We ran revTPSS on Cr (chromium metal) in Im-3m, No. 229 and found that its lattice parameter a is 2.846 angstrom. When Cr (Im-3m) is measured, a = 2.885 Å (bcc).
We ran DFT (r2SCAN) on Ni3TeO6 (trinickel tellurate) in R3, No. 146 and found that its lattice parameter a is 5.097 angstrom and its c is 13.772 angstrom. In the lab, it shows a = 5.11, c = 13.74 Å (trigonal (rhombohedral lattice), corundum-related, 300 K, hexagonal setting, X-ray diffraction).